Calculated properties

PBE0@PBE predicts that pyrite-type CdSe2 [Pa-3] has a calculated band gap Eg of 2.16 eV.
PBEsol gives the Cd2MgSe3 (100) surface [I-4m2] (4.3 Å thin film) a calculated band gap Eg of 2.15 eV.
HSE06@PBE gives a two-dimensional crystal of BiSbTe3 [P2/m] (1L) a calculated band gap Eg of 1.21 eV.
HSE06 predicts that PbSnSTe [R3m] has a calculated band gap Eg of 0.33 eV.
HSEsol gives SnBiSbTe4 [R3m] a calculated band gap Eg of 0.44 eV.
PBE predicts that the In3AlGaN2As3 (010) surface [Cm] (3.9 Å thin film) has a calculated band gap Eg of 1.75 eV.
When bulk ZrN (phase not stated) is measured, the band gap is 0 eV (metallic, no gap). rev-vdW-DF2 predicts that the ZrN (10-10) surface [P63/mmc] (11.1 Å thin film) has a calculated band gap Eg of 0.00 eV.
In experiments on Pd0.5Co0.5 (alloy), the band gap is 0 eV (metallic, no gap). r2SCAN predicts that CoPd [Pmmm] has a calculated band gap Eg of 0.00 eV.
vdW-DF2 gives LiHF2 [R-3m] a calculated band gap Eg of 7.80 eV.
PBE predicts that Na2Ag2TeSe [P4mm] (remark: doubtful: the gap is so narrow that the bands may be crossed or inverted) has a calculated band gap Eg of 0.14 eV.
HSE06@PBE gives ZnSiO3 [C2/m] a calculated band gap Eg of 4.55 eV.
HSE06 gives a two-dimensional crystal of ordered Mg0.5Cd0.5Cl2 [C2/m] (2-layer stack) a calculated band gap Eg of 5.56 eV.
PW91 gives Cd8Te3Se5 [Cm] a calculated band gap Eg of 0.37 eV.
In the lab, TiO2 (phase not stated) shows a band gap of 3.1 eV (298 K). HSE06 predicts that TiO2 [P42/nmc] has a calculated band gap Eg of 3.97 eV.
r2SCAN gives FeNiB2 [Pmc21] a calculated band gap Eg of 0.00 eV.
PBEsol predicts that the B1 HfC (001) surface (9.2 Å thin film) has a calculated band gap Eg of 0.00 eV.
In the lab, Cs2PtBr6 (Fm-3m) shows an optical gap of 1.88 eV (powder). PBEsol predicts that vacancy-ordered double perovskite Cs2PtBr6 has a calculated band gap Eg of 1.22 eV.
As measured, bulk BP (F-43m) has a band gap of 2.0 eV (298 K). r2SCAN+D4 predicts that the zinc blende BP (110) surface (8.0 Å thin film) has a calculated band gap Eg of 0.78 eV.
PBE+D3(BJ) gives a sheet of TiSn2S3Se3 [R3] (3 layers) a calculated band gap Eg of 0.00 eV.
PBEsol gives the PtNiGe (100) surface [Pmmn] (5.6 Å thin film) a calculated band gap Eg of 0.00 eV.
PBEsol gives a thin film exposing the (001) face of LaC2 (t ≈ 13 Å, outermost C atoms replaced with I) a calculated band gap Eg of 0.00 eV.
HSE06 gives BiScTe3 [Cm] a calculated band gap Eg of 0.91 eV.
HSE06@PBE gives MgZn3Sn2O8 [R-3m] a calculated band gap Eg of 2.39 eV.
r2SCAN+D3(BJ) gives a two-dimensional crystal of ordered In0.5Ga0.5Te [P63mc] (1L) a calculated band gap Eg of 1.76 eV.
optB88-vdW predicts that the (010) surface of HfMoAs4 [Cm] (5.0 Å film) has a calculated band gap Eg of 0.00 eV.
As measured, PdSeO3 (P21/m) has an optical gap of 2.71 eV (nanostructure, 2 layers, UV-vis absorption). LAK gives a two-dimensional crystal of PdSeO3 [P21/m] (1L) a calculated band gap Eg of 1.51 eV.
Experimentally, bulk HgI2 (tetragonal, P42/nmc) has a band gap of 2.13 eV (298 K). r2SCAN+D3(BJ) predicts that a sheet of α-HgI2 [P42/nmc] (5 layers) has a calculated band gap Eg of 1.60 eV.
PBE gives La3ScGe3 [P-6m2] a calculated band gap Eg of 0.00 eV.
PBE0@PBE gives the (100) surface of GeSiO4 [Pmn21] (5.5 Å film) a calculated band gap Eg of 5.74 eV.
AM05 gives the (110) surface of TiSnTe4 [Imma] (11.4 Å film) a calculated band gap Eg of 0.00 eV.
PBE gives the CoAg (11-20) surface [P-6m2] (4.0 Å thin film) a calculated band gap Eg of 0.00 eV.
PBE gives ordered Fe2Sb0.5As0.5 [P4mm] a calculated band gap Eg of 0.00 eV.